Simulation summary

Nb₂Ga₂Li₂O₉ [P3̄c1, trigonal] was studied in HSE06, where its enthalpy of formation equals -2.35 eV per atom.
Within r²SCAN, Al₂Mo₂GeSi [P4mm, tetragonal] is found to have an enthalpy of formation of -0.23 eV per atom.
Within r²SCAN+U, Cs3NiO2(O2) [P-1] is found to have a cell volume per atom of 23.9 Å³ per atom.
PbFCl-type LaSF was studied in r²SCAN, where its bulk modulus B equals 99 GPa.
As₂O₂S [P1, triclinic] was studied in r²SCAN+rVV10, where its bulk modulus B equals 11 GPa.
Hf₄MgS₈ [F4̄3m, cubic] was studied in r²SCAN+rVV10, where its cell volume per atom equals 21.8 Å³ per atom.
Within r²SCAN, the (211) surface of HgAl2SnP4 [I-4] is found to have a surface energy γ of 0.79 J/m².
Within r²SCANh, Ti₂PbBaO₆ [P6₃mc, hexagonal] is found to have a high-frequency dielectric constant ε∞ of 5.44, a frequency of the lowest Γ-point optical mode of -23 cm⁻¹ and a highest zone-centre phonon wavenumber with the longitudinal-optical (LO) correction of 825 cm⁻¹.
Within r²SCAN, the (101̄) facet of P₂O₅ [C2/c, monoclinic] is found to have a surface energy γ of 0.58 J/m².
Within HSE06 with spin-orbit coupling where it matters, at 300 K, HfSeS [P3m1, trigonal] is found to have an n-type DOS effective mass md* at the HSE06 level of 2.15 mₑ.
Within r²SCAN+U, 1T-NiLi₂O₂ is found to have a net spin moment of 0.00 μB/atom.
Hf4Zr6Co9AuSn2Bi8 [P-4] (temperature: 300) was studied in Boltzmann equation in r²SCAN, where its Tr(κL)/3 at 300 K from DFT (r2SCAN) and the Boltzmann transport equation equals 7.05 W/m·K, its lattice thermal conductivity along the least conductive direction at 300 K (BTE, r2SCAN) equals 6.32 W/m·K, its ratio of largest to smallest principal lattice thermal conductivity at 300 K from the phonon Boltzmann equation at the r²SCAN level equals 1.35 and its mean phonon Γ/ω at 300 K (r2SCAN BTE) equals 0.60 %.
The (111̄) facet of low-temperature monoclinic BiBaO₃ [P2₁/c, monoclinic] was studied in r²SCAN, where its surface energy γ equals 0.65 J/m².
Within r²SCAN, Hf₅N₂ [C2/c, monoclinic] is found to have a modulus of rigidity of 88 GPa and a Young's modulus of elasticity of 226 GPa.
Within r²SCAN+rVV10, NOAsF₆ [Pa3̄, cubic] is found to have a bulk modulus B of 28 GPa.
Experimentally, Sb2O3 (Pccn) has a bulk modulus of 27 GPa (powder, high-pressure X-ray diffraction). Within r²SCAN+rVV10, valentinite (Sb₂O₃) is found to have a bulk modulus B of 33 GPa.